Ba₃YWAs₅ (#2); DFT-HSE06; computed energy gap: 0.74 eV
LaYHfSe₅ (#36); r2SCAN+rVV10; computed energy gap: 0.81 eV
Cu₂Ru₂O₅ (#123); DFT-r2SCAN; computed energy gap: 0.00 eV
FePd₂Cu (#123); DFT-r2SCAN; computed energy gap: 0.00 eV
InAlS₃ (#169); DFT-HSE06; computed energy gap: 3.44 eV
BeScON (#29); r2SCANh; computed energy gap: 1.80 eV
Fe₄GeO₈ (#160); DFT-HSE06; computed energy gap: 2.10 eV
ZrSi₂N₄ (#4); DFT-r2SCAN; computed energy gap: 2.64 eV
Mg2SiTe4 (P-42c); r2SCAN+rVV10; computed energy gap: 1.64 eV
LaScHfO₅ (#58); DFT-r2SCAN; computed energy gap: 3.87 eV
sillimanite (Al₂SiO₅); DFT-r2SCAN; computed energy gap: 5.96 eV [experiment: band gap 9.1 eV (single crystal, XPS valence edge plus core-level electron energy loss onset)]
SrGa₂GeSiO₈ (#15); GW (G₀W₀@r2SCAN); computed energy gap: 6.64 eV
ZrN₂O₅ (#2); HSE06+D3; computed energy gap: 4.20 eV
calcium iodide (CaI₂) (#136); DFT-HSE06; computed energy gap: 4.42 eV [experiment: CaI2 (P-3m1): band gap 6.0 eV]
molybdenum mononitride (MoN) (#221); DFT-r2SCAN; computed energy gap: 0.00 eV [experiment: MoN (hexagonal, ordered, P63mc): band gap 0 eV (a metal, no gap)]
Cu₃Fe₃Sc₅CrO₁₅ (#157); r2SCAN+U; computed energy gap: 1.40 eV
Fe₃SnSi (#187); DFT-r2SCAN; computed energy gap: 0.00 eV
Sr2AlSbO5 (Pca21); DFT-r2SCAN; computed energy gap: 3.82 eV
Cs₃In₅Ga₄ (#119); an optimally tuned hybrid with spin-orbit coupling; computed energy gap: 0.33 eV
LiCuV₂O₆ (#2); r2SCAN+U; computed energy gap: 0.72 eV
wurtzite cadmium telluride; HSEsol; computed energy gap: 1.55 eV [experiment: CdTe (P63mc): band gap 1.47 eV (film, UV-Vis absorption)]
ZnRh₂SnO₆ (#8); r2SCAN+rVV10; computed energy gap: 0.94 eV
Li₂Mn₂GeO₅ (#8); DFT-HSE06; computed energy gap: 2.13 eV
NaLi3Ga4Te8 (P-4); DFT-HSE06; computed energy gap: 2.46 eV